Relaxed structures from a DFT study of Se on O's site in NbO2 (I41/a)

They can include metastable forms and reference structures, such as a clean host or a free molecule. Learned potentials proposed many of the starting structures, and made any amorphous part.

A periodic cell (Nb32O63Se, charge +1, atomic moments summing to 0.9 μB), relaxed in r2SCAN with forces of up to 0.25 eV/Å left:
96
Lattice="-6.8629 -6.8629 -2.9952 -6.8629 6.8629 -2.9952 0 0 -11.981" pbc="T T T"
Se -11.896 0.217 -16.487
O -7.03 -5.004 -14.966
O -10.651 -1.957 -14.976
Nb -8.727 -1.772 -14.905
O -7.072 1.736 -14.929
O -10.151 1.818 -14.927
Nb -5.078 -1.855 -13.695
Nb -5.131 4.69 -13.708
O -8.629 -0.2 -13.577
O -5.129 0.225 -13.601
Nb -8.626 1.874 -13.593
O -8.671 3.807 -13.473
O -8.499 -3.233 -13.358
O -12.052 0.127 -13.39
O -5.159 2.797 -13.382
O -5.19 -3.759 -13.192
Nb -8.447 -1.652 -12.176
Nb -1.803 -1.691 -12.171
O -10.41 -1.755 -11.995
O -6.448 -1.548 -11.969
Nb -5.329 1.325 -11.995
O -9.999 1.647 -12.001
O -7.24 1.622 -11.963
O -6.502 4.98 -12.027
O -7.242 -5.112 -11.942
O -3.776 -1.635 -11.945
O -3.296 1.61 -11.938
Nb -8.407 5.172 -11.879
Nb -11.966 1.687 -11.838
Nb -5.364 -5.157 -11.577
O -5.212 2.97 -10.737
Nb -1.723 1.639 -10.632
O -8.675 3.604 -10.633
O -8.524 -3.034 -10.502
O -8.575 -0.32 -10.541
O -1.658 -0.325 -10.484
O -11.976 0.113 -10.491
Nb -5.13 -1.67 -10.393
Nb -8.707 -4.991 -10.326
O -5.108 -3.605 -10.306
O -5.107 0.361 -10.303
Nb -8.637 1.637 -10.312
Nb -5.146 4.931 -10.33
O -7.104 -5.136 -9.211
O -6.589 -1.567 -8.956
O -3.67 -1.614 -8.97
O -7.044 1.781 -8.991
O -3.103 1.794 -8.981
Nb -5.057 2.029 -8.982
O -10.628 -1.69 -8.937
Nb -8.708 -1.639 -8.902
O -10.164 1.715 -8.946
O -6.716 5.025 -8.937
Nb -5.114 5.001 -7.698
O -8.427 -3.223 -7.64
Nb -8.617 1.883 -7.649
Nb -8.412 -5.261 -7.491
O -5.147 -3.582 -7.501
Nb -5.114 -1.516 -7.528
O -1.712 -0.163 -7.542
O -12.053 0.425 -7.503
O -5.096 0.443 -7.504
O -8.577 3.809 -7.471
Nb -12.057 -1.505 -7.366
O -8.612 -0.139 -7.431
O -5.015 3.056 -7.283
Nb -5.304 -5.178 -6.24
Nb -8.467 -1.707 -6.194
Nb -1.8 -1.736 -6.18
O -10.48 -1.923 -6.081
O -6.471 5.152 -6.054
O -3.772 -1.662 -5.967
O -6.508 -1.65 -6.003
O -7.251 1.709 -5.987
O -9.982 1.877 -6.026
O -3.166 1.71 -5.878
O -7.231 -5.133 -5.846
Nb -5.349 1.7 -5.783
Nb -8.428 5.18 -5.836
O -5.188 -3.744 -4.768
O -8.58 -3.058 -4.599
O -1.601 -0.306 -4.615
O -8.587 3.614 -4.568
O -8.651 -0.355 -4.549
O -5.188 0.181 -4.463
O -5.206 3.249 -4.532
Nb -8.608 -4.992 -4.257
Nb -5.134 -1.839 -4.298
Nb -8.633 1.608 -4.282
Nb -4.992 1.7 -3.159
O -3.519 -1.596 -3.112
Nb -5.018 -4.645 -3.013
O -6.712 -1.779 -2.974
O -3.045 1.74 -3.019
O -6.708 4.933 -2.932
O -1.647 -0.127 -1.518

A periodic cell (Nb32O63Se, charge +2), relaxed in r2SCAN with forces of up to 0.23 eV/Å left:
96
Lattice="-6.8629 -6.8629 -2.9952 -6.8629 6.8629 -2.9952 0 0 -11.981" pbc="T T T"
Se -12.653 0.313 -16.504
O -7.239 -4.843 -15.086
O -10.716 -1.666 -15.087
O -10.111 1.639 -15.088
Nb -8.769 -1.703 -14.872
O -7.024 1.683 -14.9
O -6.737 4.84 -14.917
Nb -5.141 -1.833 -13.69
Nb -5.135 4.748 -13.697
O -8.64 -3.297 -13.598
Nb -8.597 1.811 -13.638
O -5.041 0.243 -13.515
Nb -8.302 -5.333 -13.351
O -8.614 -0.209 -13.44
O -12.039 0.195 -13.396
O -5.018 2.853 -13.404
O -8.656 3.711 -13.442
O -5.124 -3.761 -13.239
Nb -8.458 -1.785 -12.226
Nb -1.853 -1.797 -12.169
O -10.438 -1.757 -11.982
O -6.495 -1.672 -11.978
Nb -5.265 1.448 -11.964
O -7.153 1.639 -11.987
O -9.918 1.678 -11.976
O -6.531 4.935 -12.012
O -3.801 -1.763 -11.947
O -3.013 1.574 -11.939
Nb -11.828 1.704 -11.888
O -7.156 -4.826 -11.812
Nb -8.479 5.136 -11.827
Nb -5.12 -5.084 -11.591
O -4.999 3.042 -10.76
O -8.574 -0.374 -10.679
O -1.753 -0.371 -10.598
O -12.05 0.177 -10.501
O -8.648 3.596 -10.499
O -8.604 -2.996 -10.426
Nb -5.179 -1.62 -10.353
Nb -5.168 4.989 -10.351
Nb -8.583 -4.972 -10.268
O -5.2 -3.595 -10.254
O -5.04 0.374 -10.319
Nb -8.571 1.588 -10.291
O -3.607 -1.669 -9.096
O -2.978 1.766 -9.065
O -7.047 -5.118 -8.96
Nb -8.723 -1.45 -9.01
O -6.945 1.818 -9.048
Nb -4.98 2.021 -8.978
O -6.722 5.125 -8.959
O -10.662 -1.592 -8.925
O -6.676 -1.54 -8.892
O -10.164 1.69 -8.937
Nb -8.556 1.753 -7.686
Nb -5.142 5.016 -7.713
O -8.605 -3.084 -7.583
Nb -5.067 -1.504 -7.603
O -1.625 -0.111 -7.576
O -5.035 0.433 -7.552
O -8.575 3.74 -7.552
O -5.135 -3.632 -7.495
O -12.122 0.473 -7.46
Nb -12.097 -1.494 -7.375
O -8.661 -0.261 -7.304
O -5.041 3.087 -7.296
Nb -5.268 -5.17 -6.209
Nb -1.848 -1.686 -6.18
Nb -8.422 -1.804 -6.084
O -7.196 1.658 -6.056
O -6.478 5.146 -6.064
O -7.249 -5.084 -5.979
O -10.546 -1.721 -6.031
O -6.501 -1.669 -6.036
O -3.244 1.717 -5.971
O -9.996 1.798 -6.006
O -3.792 -1.676 -5.931
Nb -8.449 5.11 -5.904
Nb -5.283 1.713 -5.769
O -5.253 -3.752 -4.758
O -8.553 3.55 -4.655
O -8.687 -3.065 -4.571
O -8.605 -0.36 -4.586
Nb -1.701 1.619 -4.61
O -1.702 -0.294 -4.509
O -5.12 0.161 -4.486
O -5.159 3.264 -4.486
Nb -8.525 1.584 -4.362
Nb -5.166 -1.839 -4.289
Nb -5.043 1.674 -3.171
O -3.545 -1.688 -3.073
Nb -4.97 -4.696 -3.038
O -6.765 -1.701 -3.041
O -3.064 1.778 -2.987
O -1.587 -0.214 -1.53
Nb -1.802 1.764 -1.408

A periodic cell (Nb64O127Se), relaxed in r2SCAN with forces of up to 0.12 eV/Å left:
192
Lattice="6.8629 6.8629 8.9857 -6.8629 6.8629 8.9857 0 -13.7257 5.9905" pbc="T T T"
O -0.369 -5.203 3.004
O 0.393 -1.874 2.962
O -0.375 1.798 2.987
Nb 1.513 1.69 3.335
O -1.659 -0.158 4.412
O 1.682 0.174 4.591
O 1.843 3.14 4.65
Nb 1.726 -1.919 4.68
Nb -1.739 1.87 4.651
Nb -1.83 -1.702 5.802
O 0.124 -8.54 5.941
O -0.189 -5.095 5.927
O -0.146 1.737 5.895
O -0.171 -11.847 5.978
O 0.14 -1.792 6.049
O -3.256 1.701 5.969
O 3.773 1.66 5.972
Nb 1.845 -4.937 6.056
Nb 1.859 1.66 6.217
Nb 1.726 -8.536 7.321
Nb -1.719 -4.991 7.324
Nb 1.735 -1.894 7.294
Nb -1.695 1.583 7.308
O 5.13 3.59 7.396
Nb 1.725 5.269 7.359
O 1.694 -6.495 7.49
O -1.749 -3.065 7.505
O -1.694 -0.342 7.492
O -1.648 3.599 7.535
O -1.739 -10.103 7.551
O -1.736 -7.013 7.561
O 1.683 0.132 7.555
O 1.681 3.215 7.568
O 1.725 -3.835 7.711
Nb -5.151 5.333 7.672
O 1.666 -10.513 7.793
Nb -5.005 1.665 8.737
Nb -1.558 -8.559 8.839
Nb 5.04 5.128 8.817
Nb -1.57 5.158 8.835
O -3.601 -1.695 8.926
Nb 1.548 1.673 8.877
O -0.38 -5.165 8.986
O 3.587 -5.162 8.987
O -3.091 -5.129 8.969
O 0.37 -1.744 8.954
O 3.108 -1.745 8.96
O -3.081 1.701 8.964
O -0.375 1.688 9.016
O 3.6 1.687 9.021
O -3.599 4.922 8.989
O 0.365 5.147 9.021
O 3.1 5.107 8.999
O 0.371 -8.51 9.06
Nb -1.545 -1.709 9.132
Nb 1.535 -5.213 9.232
Nb -5.127 -1.704 10.302
Nb 5.133 1.859 10.315
Nb -5.131 4.67 10.299
O 1.715 -3.618 10.439
O -1.737 -3.26 10.422
O -1.715 -0.173 10.425
O -5.123 0.288 10.42
O 1.724 7.004 10.433
Se -5.043 7.113 10.416
O -1.734 -9.92 10.473
O -1.741 -7.203 10.492
O 5.147 -0.176 10.515
O 1.721 0.327 10.475
O -5.121 2.792 10.528
O 1.731 3.039 10.452
O -1.706 3.782 10.451
O 5.109 3.777 10.52
O -1.788 6.527 10.46
O 5.219 6.52 10.469
O 1.807 -6.667 10.6
O 5.226 -3.258 10.565
Nb 1.727 -1.61 10.638
Nb -1.752 1.859 10.642
Nb 1.734 -8.634 10.66
Nb -1.745 -5.271 10.665
Nb 1.735 4.974 10.651
Nb -5.316 -5.223 11.766
Nb -1.844 -1.704 11.808
Nb 5.322 -1.693 11.833
Nb 1.838 8.54 11.804
O 0.177 -8.579 11.95
Nb 1.852 -5.089 11.902
O -0.173 1.715 11.877
O 3.755 1.702 11.94
O 0.172 5.132 11.918
O 3.275 5.168 11.94
O -3.788 -8.598 11.999
O 3.269 -8.545 11.997
O -3.287 -5.132 12.031
O -0.188 -5.149 12.034
O 3.787 -5.124 11.99
O 0.18 -1.723 12.016
O 3.273 -1.715 11.995
O -6.471 -1.555 12.01
O -3.772 -1.643 12.009
O -3.261 1.646 12.004
O -3.78 4.962 11.973
O -0.195 8.588 12.033
O 3.77 8.563 11.988
O -3.271 8.698 12.001
Nb -5.33 1.391 12.06
Nb -1.856 5.137 12.135
Nb 5.329 5.15 12.118
Nb -1.856 -8.571 12.161
Nb 1.831 1.706 12.153
O -5.195 -3.719 13.245
Nb -1.749 -4.974 13.328
Nb 1.735 -1.856 13.304
Nb -1.687 1.589 13.312
O -5.168 2.993 13.264
Nb 1.725 5.264 13.308
Nb -1.742 8.75 13.327
O 5.096 3.606 13.401
O -1.792 -7.021 13.541
O 5.189 -7.028 13.481
O -5.151 -6.486 13.471
O 1.698 -6.53 13.501
O 1.705 -3.794 13.55
O -1.694 -3.04 13.48
O 5.139 -3.04 13.455
O -1.65 -0.336 13.476
O 5.093 -0.336 13.461
O 1.719 0.158 13.509
O 1.705 3.256 13.533
O -1.634 3.606 13.533
O -1.739 6.699 13.47
O 1.709 7.201 13.468
O 1.743 9.894 13.474
Nb 5.145 -4.976 13.634
O -5.123 0.293 13.641
Nb 5.084 1.591 13.646
Nb -5.128 -1.779 13.699
Nb 1.547 1.695 14.805
Nb -1.562 5.173 14.802
O 3.598 -5.15 14.921
O -3.531 -1.657 14.948
O 0.399 -1.706 14.949
O -3.101 1.77 14.918
O -0.391 -5.178 14.954
O -3.12 -4.927 14.961
Nb -5.029 -4.549 15.008
O 3.074 -1.724 14.965
O -0.373 1.705 15.025
O -3.556 5.135 15.011
O 0.382 5.16 14.986
O 3.091 5.152 14.976
O -0.387 8.557 14.952
Nb 1.538 -5.17 15.149
Nb -1.547 -1.684 15.137
O 3.58 1.709 15.052
Nb 1.54 8.565 15.09
Nb 5.019 -1.685 15.153
Nb 5.133 -5.263 16.3
O 1.692 -3.623 16.439
O -1.648 -3.234 16.439
O -1.698 -0.143 16.433
O 1.72 3.05 16.436
O -1.712 3.806 16.445
O 1.711 7.019 16.377
O 1.684 10.102 16.39
O 1.696 0.331 16.463
O -1.701 6.515 16.471
Nb -1.754 -5.252 16.648
Nb 1.723 -1.604 16.625
Nb -1.745 1.879 16.645
Nb 1.732 4.971 16.607
Nb -1.717 8.444 16.645
Nb -1.835 -1.684 17.808
O -0.177 1.747 17.904
O 0.192 5.149 17.907
O -3.76 -1.668 18.007
O 0.185 -1.727 18.038
O 3.261 -1.721 18.007
O -0.165 8.557 18.015
O 0.165 11.762 18.029
Nb 1.849 1.682 18.087
Nb -1.842 5.141 18.136
Nb 1.734 -1.901 19.308
Nb -1.715 1.598 19.298
O -1.719 -3.041 19.502
O -1.696 -0.331 19.503
O 1.755 0.125 19.451
O 1.696 3.22 19.521
O 0.396 -1.697 20.952
O -0.368 1.68 21.001
Nb -1.542 -1.698 21.129

A periodic cell (Nb64O127Se, charge +2), relaxed in r2SCAN with forces of up to 0.10 eV/Å left:
192
Lattice="6.8629 6.8629 8.9857 -6.8629 6.8629 8.9857 0 -13.7257 5.9905" pbc="T T T"
O 0.402 -1.901 2.942
O -0.358 -5.204 3.009
O -0.372 1.795 2.996
Nb 1.513 1.762 3.393
O -1.637 -0.182 4.448
Nb 1.731 -1.847 4.6
O 1.711 0.189 4.577
Nb -1.749 1.863 4.649
O 1.796 3.24 4.692
Nb -1.84 -1.732 5.811
O 0.13 -8.586 5.924
O -0.161 -5.158 5.886
O -0.146 1.714 5.867
O -0.181 -11.853 5.979
O 0.189 -1.799 6.001
O -3.239 1.691 6.001
O 3.751 1.668 5.975
Nb 1.85 -5.152 6.166
Nb 1.843 1.708 6.206
Nb 1.733 -8.727 7.291
Nb -1.68 -5.013 7.33
Nb 1.74 -1.731 7.269
Nb -1.677 1.569 7.328
Nb 1.721 5.293 7.344
O 5.089 3.578 7.389
O -1.751 -10.119 7.548
O 1.695 -6.691 7.49
O -1.684 -3.084 7.508
O -1.631 -0.358 7.477
O -1.595 3.594 7.515
O -1.665 -7.028 7.574
O 1.722 -3.664 7.604
O 1.702 0.205 7.629
O 1.679 3.253 7.567
Nb -5.14 5.355 7.641
O 1.69 -10.641 7.758
Nb -1.554 -8.579 8.846
Nb -5.004 1.658 8.782
Nb -1.556 5.147 8.839
Nb 5.039 5.112 8.829
Nb 1.57 -5.2 8.855
O -3.075 -5.143 8.923
O -3.582 -1.676 8.922
O 0.39 -1.748 8.949
Nb 1.551 1.747 8.909
O 0.385 -8.598 9.028
O 3.088 -1.754 8.972
O -3.067 1.69 8.96
O -0.367 1.691 9.046
O 3.589 1.684 9.046
O -3.586 4.931 8.958
O 3.094 5.127 8.985
O 0.385 5.171 9.015
O 3.59 -5.155 9.094
O -0.347 -5.145 9.058
Nb -1.544 -1.722 9.145
Nb -5.121 4.689 10.245
Nb -5.117 -1.673 10.314
Nb 5.134 1.843 10.324
O -1.763 -3.269 10.423
O -1.707 -0.178 10.438
O 1.729 7.025 10.425
O -1.731 -9.932 10.496
O -1.764 -7.222 10.466
O 1.723 -6.495 10.538
O 1.703 -3.741 10.521
O 5.131 -0.192 10.536
O -5.11 0.309 10.507
O 1.704 0.32 10.506
O 1.739 3.07 10.469
O -1.703 3.778 10.456
O 5.117 3.768 10.526
O -1.772 6.516 10.465
O 5.224 6.505 10.473
Se -5.113 7.099 10.466
Nb 1.744 -8.483 10.623
O 5.216 -3.27 10.558
Nb 1.715 -1.598 10.598
O -5.111 2.801 10.558
Nb -1.76 -5.29 10.653
Nb -1.751 1.852 10.659
Nb 1.742 5.019 10.652
Nb -5.284 -5.216 11.721
Nb -1.833 -1.722 11.811
Nb 5.323 -1.716 11.839
Nb 1.836 8.547 11.819
O 0.185 -8.499 11.919
Nb 1.87 -5.034 11.945
O -0.168 1.731 11.876
O 0.178 5.143 11.926
O 3.288 5.177 11.939
O -3.781 -8.581 11.988
O 3.265 -8.464 11.975
O -0.195 -5.194 11.969
O 3.792 -5.183 11.965
O 0.199 -1.789 12.015
O 3.247 -1.789 11.967
O -3.759 -1.686 12.006
O -3.243 1.671 12.031
O 3.751 1.703 11.955
O -3.775 4.942 11.952
O 3.776 8.532 11.999
O -3.278 8.679 12.012
O -3.283 -5.154 12.056
Nb -5.313 1.482 12.12
Nb -1.845 5.134 12.143
Nb 5.329 5.135 12.131
O -0.191 8.569 12.053
Nb -1.837 -8.569 12.166
Nb 1.829 1.747 12.165
O -5.2 -3.755 13.204
Nb -1.722 -4.995 13.32
Nb 1.74 -1.775 13.312
Nb -1.667 1.577 13.337
Nb 1.737 5.289 13.305
Nb -1.745 8.735 13.337
O 5.069 -0.358 13.449
O -5.151 3.023 13.422
O 5.107 3.584 13.4
O 5.197 -7.052 13.489
O -5.152 -6.454 13.489
O 1.706 -6.491 13.455
O 1.709 -3.796 13.466
O -1.673 -3.064 13.484
O 5.117 -3.063 13.456
O -1.621 -0.352 13.475
O 1.725 0.186 13.501
O -1.619 3.6 13.531
O -1.768 6.686 13.499
O 1.725 7.218 13.497
O 1.759 9.888 13.485
O -1.772 -7.028 13.559
Nb 5.16 -4.999 13.625
O -5.109 0.24 13.582
Nb 5.098 1.573 13.649
O 1.721 3.287 13.554
Nb -5.126 -1.846 13.675
Nb 1.561 1.727 14.821
Nb -1.537 5.159 14.812
O 3.6 -5.145 14.897
Nb -5.001 -4.655 14.944
O -3.526 -1.709 14.931
O 0.408 -1.73 14.941
O -3.09 1.727 14.922
O -0.364 -5.169 14.954
O -3.093 -4.969 14.966
O 3.075 -1.732 14.959
O -0.363 1.715 15.048
O -3.589 5.085 14.958
O 0.384 5.179 14.99
O 3.107 5.161 14.988
O -0.387 8.553 14.974
Nb -1.552 -1.706 15.137
O 3.605 1.702 15.062
Nb 1.542 8.582 15.113
Nb 1.556 -5.157 15.161
Nb 5.029 -1.701 15.154
Nb 5.13 -5.279 16.298
O -1.64 -3.252 16.44
O -1.717 -0.154 16.429
O 1.702 0.33 16.444
O 1.732 3.081 16.423
O -1.738 3.798 16.445
O 1.722 7.033 16.375
O 1.707 10.096 16.423
O 1.711 -3.624 16.455
O -1.759 6.501 16.461
Nb 1.721 -1.595 16.623
Nb -1.76 1.863 16.64
Nb 1.735 5.004 16.627
Nb -1.748 -5.267 16.658
Nb -1.731 8.437 16.655
Nb -1.823 -1.698 17.81
O -0.173 1.745 17.879
O 0.184 5.173 17.92
O 0.187 -1.767 18.041
O 3.264 -1.753 17.992
O -3.763 -1.71 17.989
O -0.166 8.534 18.015
O 0.17 11.739 17.978
Nb 1.864 1.698 18.065
Nb -1.842 5.131 18.14
Nb 1.744 -1.9 19.307
Nb -1.674 1.575 19.302
O 1.749 0.121 19.402
O -1.737 -3.055 19.513
O -1.675 -0.354 19.492
O 1.704 3.235 19.487
O 0.399 -1.703 20.948
O -0.349 1.662 20.988
O 0.383 5.243 20.985
Nb -1.544 -1.717 21.13

A periodic cell (Nb32O63Se), relaxed in r2SCAN with forces of up to 0.20 eV/Å left:
96
Lattice="-6.8629 -6.8629 -2.9952 -6.8629 6.8629 -2.9952 0 0 -11.981" pbc="T T T"
Se -12.04 0.186 -16.529
O -10.679 -1.868 -15.087
O -7.046 -4.939 -14.991
O -10.115 1.803 -14.98
O -7.039 1.697 -14.943
Nb -8.711 -1.716 -14.836
Nb -5.083 4.643 -13.866
Nb -5.121 -1.665 -13.671
Nb -8.589 1.866 -13.644
Nb -12.025 -1.667 -13.492
O -8.661 -0.181 -13.465
O -5.171 0.283 -13.465
O -8.591 3.792 -13.471
O -8.659 -3.242 -13.427
O -12.061 0.307 -13.391
O -5.14 2.816 -13.439
O -5.138 -3.583 -13.188
Nb -8.399 -1.705 -12.153
Nb -1.824 -1.703 -12.171
O -6.416 4.969 -12.153
O -10.487 -1.72 -12.07
O -7.264 -4.981 -12.005
O -3.738 -1.691 -11.953
O -9.941 1.691 -11.997
O -7.241 1.652 -11.991
O -3.276 1.682 -12.033
O -6.491 -1.715 -11.932
Nb -8.356 5.141 -11.853
Nb -5.359 -5.058 -11.844
Nb -5.325 1.628 -11.787
Nb -11.861 1.679 -11.757
Nb -1.74 1.598 -10.672
O -8.557 3.585 -10.565
O -8.628 -3.048 -10.525
O -8.608 -0.362 -10.505
O -1.615 -0.335 -10.483
O -5.122 0.13 -10.532
O -5.021 -3.756 -10.356
O -11.983 0.103 -10.449
O -5.187 3.181 -10.419
Nb -8.6 -4.992 -10.318
Nb -5.098 -1.813 -10.277
Nb -8.611 1.582 -10.314
O -7.011 -5.073 -9.084
Nb -5.005 1.628 -9.092
O -10.644 -1.763 -9.036
O -6.67 -1.73 -8.995
O -3.536 -1.682 -9.004
O -7.045 1.654 -8.952
O -3.084 1.666 -8.972
O -6.654 5.101 -8.955
O -10.132 1.706 -8.923
Nb -8.697 -1.711 -8.83
Nb -5.101 4.967 -7.751
Nb -5.086 -1.584 -7.625
O -1.59 -0.138 -7.591
Nb -8.586 1.888 -7.65
Nb -12.029 -1.497 -7.461
O -8.632 -0.162 -7.456
O -5.113 3.042 -7.484
O -8.553 3.815 -7.509
O -5.126 -3.608 -7.437
O -8.511 -3.25 -7.438
O -5.133 0.347 -7.409
O -12.022 0.426 -7.434
Nb -5.31 -5.185 -6.18
Nb -8.391 -1.689 -6.153
Nb -1.789 -1.695 -6.206
O -10.454 -1.823 -6.146
O -6.448 5.112 -6.1
O -7.227 -5.148 -5.958
O -6.476 -1.688 -5.989
O -3.718 -1.693 -5.969
O -7.239 1.704 -6.021
O -3.248 1.718 -5.99
O -9.965 1.876 -6.016
Nb -8.406 5.173 -5.853
Nb -5.317 1.745 -5.816
O -5.151 -3.736 -4.699
Nb -1.67 1.596 -4.668
O -8.632 -3.049 -4.566
O -5.169 0.17 -4.582
O -8.546 3.618 -4.583
O -8.672 -0.334 -4.542
O -1.628 -0.327 -4.522
O -5.155 3.24 -4.465
Nb -8.587 -4.986 -4.339
Nb -5.117 -1.813 -4.314
Nb -8.585 1.609 -4.313
Nb -4.988 1.62 -3.158
O -6.737 -1.721 -3.072
O -3.528 -1.632 -3.059
O -3.063 1.685 -3.021
O -6.679 4.961 -3.02
Nb -4.997 -4.674 -2.942
O -1.611 -0.145 -1.542

A periodic cell (Nb64O127Se, charge +2), relaxed in r2SCAN with forces of up to 0.11 eV/Å left:
192
Lattice="6.8629 6.8629 8.9857 -6.8629 6.8629 8.9857 0 -13.7257 5.9905" pbc="T T T"
O -0.378 -5.183 2.983
O 0.364 -1.874 2.981
O -0.322 1.975 3.164
Nb 1.749 1.809 3.364
O -1.626 -0.164 4.427
O 1.689 0.244 4.555
Nb 1.71 -1.771 4.669
Nb -1.725 1.86 4.733
O 1.647 3.211 4.738
O -0.38 -11.732 5.835
Nb -1.862 -1.715 5.815
O 0.124 -8.573 5.923
Nb 1.842 -5.161 5.882
O 3.773 1.699 5.942
O -0.187 -5.086 5.99
O 0.171 -1.751 6.043
O -3.264 1.662 6.007
O -0.171 1.687 5.989
Nb 1.869 1.68 6.201
Nb 1.724 -8.603 7.292
Nb -1.735 -5.024 7.319
Nb 1.722 -1.872 7.334
Nb -1.724 1.559 7.375
Nb 1.76 5.313 7.357
O -1.723 -10.135 7.48
O 1.705 -6.558 7.455
O 1.747 -3.819 7.529
O -1.738 -3.082 7.484
O -1.705 -0.369 7.489
O -1.704 3.612 7.494
O -1.722 -7.047 7.579
O 1.695 0.175 7.597
O 1.707 3.217 7.558
O 1.708 -10.569 7.744
Nb -5.193 5.35 7.666
Nb -1.566 -8.613 8.825
Nb -5.029 1.62 8.77
Nb -1.561 5.141 8.827
Nb 5.028 5.097 8.815
O -3.602 -1.716 8.93
O 0.359 -1.723 8.946
Nb 1.554 1.708 8.892
O 0.367 -8.562 9.038
O -3.098 -5.156 8.978
O -0.376 -5.177 8.988
O 3.619 -5.189 8.961
O 3.091 -1.705 8.962
O -3.095 1.669 9.002
O -0.377 1.711 9.028
O 3.595 1.676 9.021
O -3.627 5.088 9.001
O 3.089 5.07 9.006
O 0.376 5.153 8.989
Nb 1.54 -5.181 9.067
Nb -1.568 -1.731 9.135
O 1.736 -3.599 10.308
Nb -5.142 -1.647 10.317
Nb 5.131 1.848 10.312
Nb -5.11 4.725 10.307
O -1.713 -3.292 10.394
O -1.729 6.524 10.414
O 5.107 6.493 10.443
O 1.814 7.016 10.394
Se -5.75 7.185 10.443
O -1.76 -9.916 10.526
O -1.726 -7.221 10.457
O 1.771 -6.586 10.525
O 5.167 -3.276 10.54
O -1.7 -0.198 10.452
O 5.138 -0.187 10.508
O -5.147 0.279 10.491
O 1.683 0.335 10.472
O -5.127 2.857 10.492
O 1.722 3.054 10.46
O -1.767 3.789 10.459
O 5.082 3.763 10.531
Nb 1.717 -8.545 10.645
Nb -1.751 1.848 10.65
Nb -1.765 -5.287 10.651
Nb 1.707 -1.607 10.65
Nb 1.724 4.999 10.653
Nb -5.341 -5.223 11.725
Nb 1.754 -5.014 11.807
Nb -1.851 -1.751 11.807
Nb 5.316 -1.709 11.807
Nb 1.961 8.524 11.814
O 3.273 -8.532 11.938
O 3.756 -5.156 11.908
O -0.177 1.739 11.893
O 3.756 1.691 11.946
O -3.822 5.203 11.899
O 0.142 5.182 11.897
O -3.245 8.546 11.87
O 3.91 8.523 11.913
O -3.811 -8.543 12.043
O 0.183 -8.459 12.025
O -3.312 -5.182 12.015
O -0.185 -5.142 12.045
O 0.166 -1.836 12.04
O -3.771 -1.748 11.998
O 3.262 -1.706 11.989
O -3.264 1.639 11.974
O 3.249 5.145 11.967
O -0.111 8.565 11.99
Nb -1.872 -8.547 12.126
Nb -5.328 1.57 12.143
Nb 5.29 5.13 12.127
Nb -1.872 5.172 12.118
Nb 1.838 1.707 12.15
O -5.217 -3.786 13.204
Nb -1.761 -5.019 13.312
Nb 1.738 -1.852 13.31
Nb -1.697 1.562 13.308
O -5.084 3.167 13.323
Nb 1.687 5.278 13.31
Nb -1.687 8.73 13.309
O 5.063 -3.051 13.448
O 5.12 -0.348 13.439
O 5.112 3.595 13.424
O 5.218 -7.043 13.52
O 1.836 -6.479 13.455
O -5.208 -6.447 13.522
Nb 4.962 -4.971 13.457
O 1.9 -3.819 13.528
O -1.737 -3.099 13.516
O -1.649 -0.364 13.452
O -5.126 0.157 13.549
O 1.686 0.157 13.502
O 1.697 3.261 13.523
O -1.738 3.612 13.469
O -1.762 6.707 13.508
O 1.741 7.21 13.481
O 1.824 9.871 13.469
O -1.768 -7.022 13.589
Nb 5.099 1.564 13.643
Nb -5.139 -1.867 13.679
Nb 1.554 1.705 14.8
Nb -1.576 5.156 14.784
Nb -4.989 -4.661 14.938
O 0.397 -1.786 14.947
O -3.534 -1.68 14.929
O -3.08 1.719 14.94
O -0.373 8.563 14.911
O -0.274 -5.153 14.959
O 3.886 -5.194 15.039
O -3.148 -5.047 15.007
O 3.073 -1.693 14.968
O -0.384 1.723 14.989
O 3.574 1.695 15.039
O 0.349 5.129 14.983
O -3.606 5.158 15.026
O 3.084 5.158 14.967
Nb 1.632 -5.164 15.116
Nb -1.565 -1.705 15.128
Nb 5.015 -1.701 15.149
Nb 1.556 8.578 15.121
O 1.812 -3.651 16.438
O -1.681 -3.268 16.388
O 1.681 0.313 16.435
O 1.733 3.056 16.42
O -1.748 3.807 16.425
O -1.707 6.514 16.442
O 1.683 6.998 16.354
O -1.729 10.443 16.357
Nb 5.533 -5.334 16.5
O -1.675 -0.175 16.458
O 1.713 10.096 16.462
Nb -1.646 -5.27 16.626
Nb 1.715 -1.607 16.619
Nb -1.746 1.879 16.588
Nb 1.721 4.979 16.628
Nb -1.723 8.441 16.63
Nb -1.838 -1.73 17.799
O -0.176 1.747 17.819
O 0.169 5.117 17.903
O 0.18 -1.826 18.035
O -3.769 -1.728 18.021
O 3.258 -1.741 18
O -0.173 8.546 18.022
O 0.15 11.732 18.042
Nb 1.833 1.675 18.078
Nb -1.848 5.138 18.118
Nb -1.673 1.581 19.248
Nb 1.734 -1.915 19.305
O 1.725 0.103 19.426
O -1.741 -3.077 19.506
O -1.677 -0.345 19.473
O 1.673 3.209 19.474
O 0.387 -1.728 20.942
O -0.413 1.675 21.009
O 0.366 5.177 20.993
Nb -1.559 -1.7 21.125
